Simulation summary

monoclinic B2Al2NP3 [C2, monoclinic] / HISS / calculated energy band gap: 1.28 eV
trigonal Be6S5O [P31m, trigonal], under biaxial strain of -0.8% in the (0001) plane / HSE06 / calculated energy band gap: 4.40 eV
orthorhombic Na4CsI5 [Immm, orthorhombic] / HSE06 / calculated energy band gap: 4.36 eV
tetragonal LaCu2BiO2S2 [P4mm, tetragonal] / LC-ωPBE / calculated energy band gap: 6.10 eV
monoclinic LiClF2 [C2/m, monoclinic] / r2SCAN0 / calculated energy band gap: 4.71 eV
monoclinic CaOCl [C2/m, monoclinic] / HSE06 / calculated energy band gap: 5.47 eV
orthorhombic RbNaLiH3 [Imm2, orthorhombic] / WC / calculated energy band gap: 2.64 eV
CaRu2P2 [I4/mmm], on the lattice of CaCo2P2 / HSE06 / calculated energy band gap: 0.00 eV
SrYAg2 [P4/mmm] / TPSS / calculated energy band gap: 0.00 eV
LuClI2 [P21/m] / HSE06+D3(BJ) / calculated energy band gap: 3.46 eV
orthorhombic strontium dioxide (SrO2) [Immm, orthorhombic] / r2SCAN / calculated energy band gap: 2.70 eV
tetragonal Ti3Si2 [P4/mbm, tetragonal] / r2SCAN / calculated energy band gap: 0.00 eV
Ba3Bi2O8 [R-3m] / AK13 / calculated energy band gap: 2.18 eV
orthorhombic Al4TiGeO10 [Amm2, orthorhombic] / r2SCAN+D3(BJ)-ATM / calculated energy band gap: 3.67 eV
RuAl2 [Fddd], -1.5% uniaxial strain along [010] / evGW0@r2SCAN / calculated energy band gap: 1.06 eV; vs experiment: unstrained RuAl2 (Fddd): band gap = 0.3 eV (polycrystal, 95% dense, Arrhenius fit of resistivity above 500 K)
chalcopyrite ZnSiP2 [I-42d] / LDA (VWN) / calculated energy band gap: 1.19 eV; vs experiment: band gap = 2.15 eV (chalcopyrite, single crystal, 77 K, pseudodirect, lowest of three valence bands, polarized optical absorption)
tetragonal SrCuSeF [P4/nmm, tetragonal], +2% axial strain along [110] at fixed cross-section / HSE06 / calculated energy band gap: 2.32 eV; vs experiment: SrCuSeF (P4/nmm): band gap = 2.8 eV (film, UV-vis-NIR optical transmission)
CsCl-type CoFe, under biaxial strain of +2.4% in the (110) plane / HSE06 / calculated energy band gap: 0.00 eV; vs experiment: unstrained CoFe (phase not stated): band gap = 0 eV (metallic, no gap)
tetragonal BaCoPtP2 [I-4m2, tetragonal], using the BaCoNiP2 cell parameters / vdW-DF2 / calculated energy band gap: 0.00 eV
AgGaO2 [I-42d], +1.2% uniaxial strain along [110] / HSE06 / calculated energy band gap: 1.63 eV; vs experiment: unstrained AgGaO2 (α, delafossite, R-3m): band gap = 2.38 eV
Zr2TiSSe5 [Cm] / rVV10 (remark: doubtful: the gap is so narrow that the bands may be crossed or inverted) / calculated energy band gap: 0.06 eV
tetragonal Ge5C3 [P-4m2, tetragonal] / HSE06 / calculated energy band gap: 0.00 eV
rhombohedral Ga7N2P2As3 [R3m, rhombohedral], under biaxial strain of +1.5% in the (0001) plane / LDA / calculated energy band gap: 0.00 eV
rhombohedral In5NAs3Sb [R3m, rhombohedral], under 2 GPa / HSE06 / calculated energy band gap: 0.00 eV